When monoclinic LaCI [C2/m] is calculated with r2SCAN+rVV10, the E<sub>form</sub> is -1.10 eV per atom. When AuSiP [P213] is calculated with DFT-r2SCAN, the cell volume per atom is 20.5 Å³/atom. We ran DFT-HSE06 on monoclinic LiPOF<sub>4</sub> [C2/c] and found that its cell volume per atom is 11.4 Å³/atom. When hexagonal SnSe [P6<sub>3</sub>mc] is calculated with r2SCAN+rVV10, the cell volume per atom is 28.8 Å³/atom. Experimentally, SnSe (Fm-3m) has a volume of 27.27 Å³/atom (diffraction). We ran DFT-HSE06 on monoclinic RbLuHfO<sub>4</sub> [P2/c] and found that its net magnetization is 0.00 μB per atom. We ran DFT-PBEsol on Au1 N1 Ti3 [Pm-3m] (remark: the magnetic order is undecided) and found that its max. atomic moment is 0.10 Bohr magnetons, its magnetization is 0.08 T, its absolute value of the spin polarization at E<sub>F</sub> is 34 % and its ferromagnetic stabilization energy relative to the lowest competing magnetic order is 1 meV per magnetic atom. When cubic HoS [Fm-3m] is calculated with DFT-PBE, the mass density is 7.91 g/cm3, the ΔE vs. competing phases is -185 meV/atom and the total density of states (TDOS) at E<sub>F</sub> is 0.44 per eV per atom. We ran optB86b-vdW on ThSiCl [P-3m1] and found that its cell volume per atom is 24.7 Å³/atom.